Computed values

As measured, AgGaSSe (alloy, I-42d) has a band gap of 2.33 eV (nanostructure, UV-vis absorption edge extrapolation). According to rVV10, rhombohedral AgGaSSe in R3m, rhombohedral has a computed band gap of 0.00 eV.

According to HISS, orthorhombic MgPt5 in Cmmm, orthorhombic (+1.5% uniaxial strain along [100]) has a density of states within about 0.2 eV of the Fermi level of 0.459 states/eV per atom.